DFT results

rVV10 predicts that zero-dimensional perovskite Cs4PbBr6 (R-3c) has a lattice constant a of 13.618 Å and a lattice constant c of 17.283 Å. When Cs4PbBr6 (R-3c) is measured, a = 13.719, c = 17.308 Å (trigonal zero-dimensional halide, powder, 298 K, hexagonal setting, synchrotron XRD). HSEsol predicts that full-Heusler Ni₂HfSn (Fm3̄m) has a lattice constant a of 6.172 Å. Experiment gives it a = 6.24 Å (diffraction). vdW-DF2 predicts that Ti2SnC MAX phase (P63/mmc) has a lattice constant a of 3.252 Å and a lattice constant c of 13.998 Å. Experiment gives Ti2SnC (P63/mmc) a = 3.164, c = 13.69 Å (211 MAX phase, hexagonal, powder, 300 K, synchrotron XRD). HSEsol predicts that monoclinic ZnAs₂ has a lattice constant a of 9.208 Å, a lattice constant b of 7.658 Å, a lattice constant c of 7.966 Å and a cell angle β of 102.48 degrees. Measurements on ZnAs2 (P21/c) find a = 9.287, b = 7.691, c = 8.01 Å (X-ray diffraction, on the paper's own axes). SCAN predicts that NaCeP2Se6 (P21/c) has a lattice constant a of 12.240 Å, a lattice constant b of 7.702 Å, a lattice constant c of 11.776 Å and a cell angle β of 111.94 degrees. BLYP gives cubic BAs a lattice constant a of 4.871 Å. Experimentally, it has a = 4.777 Å (cubic, 298 K). B3LYP predicts that CsCl-type TmCd has a lattice constant a of 3.723 Å. As measured, it has a = 3.645 Å (diffraction). B3LYP gives NbFeSb half-Heusler a lattice constant a of 5.961 Å. Experiment gives it a = 5.953 Å (polycrystal, X-ray diffraction). BLYP predicts that Be3Al2Si6O18 (P6/mcc) has a lattice constant a of 9.347 Å and a lattice constant c of 9.295 Å. When it is measured, a = 9.208, c = 9.197 Å (beryl). r2SCAN gives C54-TiSi₂ a lattice constant a of 4.780 Å and a lattice constant b of 8.226 Å. In the lab, TiSi2 (Fddd) shows a = 4.8, b = 8.27, c = 8.55 Å (quoted from Rosenkranz and Frommeyer, on the paper's own axes). vdW-DF3-opt2 predicts that K₂EuSiSe₅ (P2₁/c) has a lattice constant a of 11.622 Å, a lattice constant b of 9.750 Å, a lattice constant c of 8.760 Å and a cell angle β of 90.52 degrees. rVV10 gives spinel MnFe₂O₄ a lattice constant a of 8.467 Å. As measured, it has a = 8.517 Å (spinel, fired 1400 °C in air, water quenched). HSE06+D3 predicts that NaFeO2 (Pna21) has a lattice constant a of 5.639 Å, a lattice constant b of 7.043 Å and a lattice constant c of 5.330 Å. Measurements on NaFeO2 (Pna21) find a = 5.672, b = 7.136, c = 5.377 Å (diffraction, on the paper's own axes). PBE0 gives wittichenite BiCu₃S₃ a lattice constant a of 6.778 Å, a lattice constant b of 7.936 Å and a lattice constant c of 10.365 Å. In the lab, it shows a = 6.706 Å (300 K, powder XRD, on the paper's own axes). PBEsol predicts that K₂AgVS₄ (Fddd) has a lattice constant a of 5.686 Å, a lattice constant b of 12.841 Å and a lattice constant c of 22.064 Å. When K2AgVS4 (Fddd) is measured, a = 5.807, b = 12.939, c = 22.296 Å (diffraction, on the paper's own axes). HSE06 predicts that AlCl₃ (C2/m) has a lattice constant a of 5.972 Å, a lattice constant b of 10.342 Å, a lattice constant c of 7.157 Å and a cell angle β of 106.07 degrees. Measurements on it find a = 5.914, b = 10.234, c = 6.148 Å (diffraction structure refinement, on the paper's own axes). BEEF-vdW gives B2 RhGa (Pm3̄m) a lattice constant a of 3.053 Å. Experiment gives it a = 3.006 Å (B2). revPBE+D3 gives Ti₅Ge₃ (P6₃/mcm) a lattice constant a of 7.436 Å and a lattice constant c of 5.083 Å. As measured, it has a = 7.552, c = 5.234 Å (Mn5Si3 type (D8_8), X-ray diffraction). HSEsol predicts that magnetite (Fe₃O₄) (Fd3̄m) has a lattice constant a of 8.337 Å. Measurements on Fe3O4 (Fd-3m) find a = 8.396 Å. revPBE+D3 gives tetragonal MgH₂ a lattice constant a of 4.392 Å and a lattice constant c of 2.985 Å. When MgH2 (P42/mnm) is measured, a = 4.52, c = 3.025 Å (β, rutile type). MS2 predicts that c-Hf₃N₄ has a lattice constant a of 6.655 Å. Measurements on it find a = 6.702 Å (powder). MS2 gives Mo (Im-3m) a lattice constant a of 3.141 Å. In the lab, Mo (Im-3m) shows a = 3.14 Å (bcc, 293 K). revPBE predicts that ZrB₁₂ (Fm3̄m) has a lattice constant a of 7.434 Å. Experimentally, ZrB12 (Fm-3m) has a = 7.408 Å (cubic). PBEsol gives monoclinic GeP (C2/m) a lattice constant a of 14.394 Å, a lattice constant b of 3.676 Å, a lattice constant c of 8.974 Å and a cell angle β of 97.32 degrees. When it is measured, a = 15.14, b = 3.638, c = 9.19 Å (on the paper's own axes).